Calculated properties

AuBiCs6F in F-43m / r²SCAN / volume: 48.6 Å³ per atom
F8Li5V in Cmmm / r2SCAN+U / volume: 9.9 Å³ per atom
La2CoAl6 in Fm-3m / PBE / volume: 20.0 Å³ per atom
BaLu2F8 in I222 / PBE / volume: 13.7 Å³ per atom
Cs3LaF6 in Fm-3m / PBE / volume: 27.8 Å³ per atom
ZrI2 in Cm / r2SCAN+D3 / volume: 33.2 Å³ per atom [expt.: ZrI2 (P21/m): volume = 31.61 Å³/atom (diffraction)]
CeCoIn5 in P4/mmm / r²SCAN / volume: 23.0 Å³ per atom [expt.: volume = 22.80 Å³/atom (diffraction)]
Mn4O26Pd9 in C2/m / r2SCAN+U / volume: 10.5 Å³ per atom
CuFeO4Pb2 in C2/c / r²SCAN / volume: 14.6 Å³ per atom
F8PdTi in Imm2 / PBE / volume: 13.7 Å³ per atom
Sc2CdC in P63/mmc / r²SCAN / volume: 18.4 Å³ per atom
Na3TaSe4 in Pmn21 / r2SCAN+rVV10 / volume: 29.5 Å³ per atom
CeNO3W in Cc / r2SCAN+rVV10 / volume: 13.8 Å³ per atom
GaIrMg2 in Fm-3m / r²SCAN / volume: 15.8 Å³ per atom
Ag2MoCl4 in P4/mcc / r2SCAN+U+rVV10 / volume: 24.2 Å³ per atom
Rh8Hg3Zn2Sn3 in Pm-3m / r²SCAN / volume: 15.9 Å³ per atom